DFT results

Within PBEsol, In5 Rh6 Ta1 (Cmmm) is found to have a volume per atom of 16.1 A^3/atom. Within r²SCAN, α-ZnP₂ is found to have a volume per atom of 19.7 A^3/atom. Experimentally, it has a volume of 19.99 Å³/atom (diffraction). O6 Pb1 Te1 Ti1 (P312) was studied in r²SCAN, where its volume per atom equals 14.1 A^3/atom. Within HSE06, LiY7Cu16O32 (P1) is found to have a volume per atom of 10.8 A^3/atom. Ca2Y2HfCO2N2 (I4/mmm) was studied in r²SCAN, where its volume per atom equals 13.9 A^3/atom. Ag12 Ca5 Cd1 Te12 (P3̄1m) was studied in HSEsol, where its volume per atom equals 26.3 A^3/atom. Cs2 Mg2 S3 (C2/m) was studied in r2SCAN+rVV10, where its volume per atom equals 29.2 A^3/atom. MgS (P4) was studied in r²SCAN, where its volume per atom equals 18.1 A^3/atom. Measurements on MgS (Fm-3m) find a volume of 17.61 Å³/atom (diffraction).